We ran DFT (r2SCAN) on Ag2ZnSiSSe3 (Cm) (+1.2% biaxial strain in the (001) plane) and found that its strain-induced change in total energy is 1.604 meV atom⁻¹ and its average of the two in-plane principal stresses (tension taken as positive) is 0.965 GPa.
We ran DFT (r2SCAN) on Zn2SSe (Cmc21) and found that its density ρ is 4.753 g/cm3 and its mean nearest-neighbour (NN) spacing is 2.365 Å.
We ran DFT (PBEsol) on silver lutetium sulfide (AgLuS2) (R-3m, no. 166) and found that its formation enthalpy is -1.28 eV/atom.
When AsSb (P63/mmc, no. 194) is calculated with MACE-MPA-0 (machine-learned potential) (remark: doubtful: it includes the strain energy of another functional's geometry), the formation enthalpy is 0.13 eV/atom.
When barium platinum copper antimonide (Ba2PtCuSb2) (P-6m2, no. 187) is calculated with hybrid DFT (HSE06), the near-Fermi-level density of states (DOS, window half-width ≈ 0.2 eV) is 0.288 states/eV per atom, the G_VRH is 27.24 GPa, the Young's modulus (Voigt–Reuss–Hill average) is 69.99 GPa, the C11 is 108.8 GPa, the C12 is 58.79 GPa and the C13 is 24.31 GPa.
We ran DFT (PBEsol) on La3YAu4Si4 (C2/m) and found that its mean atomic volume is 22.0 A^3/atom.
When AlGaP2Te4Se4 (P1) (+0.5% uniaxial strain along [100]) is calculated with TASK, the average electron effective mass is 0.72 m_0.
We ran DFT (r2SCAN) on HfRh4In2Si (P4/mmm) (-1% biaxial strain in the (001) plane) and found that its strain along the (001) plane normal is 1.293 %.
We ran DFT (PBEsol) on Zr2AlC MAX phase and found that its bulk modulus is 132 GPa.
When UFeGa5 (P4/mmm) is calculated with DFT (LDA), the calculated bandgap is 0.00 eV. When it is measured, the band gap is 0 eV (a metal, no gap).
We ran r²SCAN+SOC on rhodium cobalt silicide (Rh4CoSi2) (R-3m, no. 166) (parallel (FM) spin order) and found that its magnetic moment per atom is 0.42 μB/atom.
We ran DFT (r2SCAN) on Cu4Hg2SiGeS4Se4 (P1, no. 1) (pressure: 8 GPa) and found that its calculated lowest direct bandgap is 0.522 eV.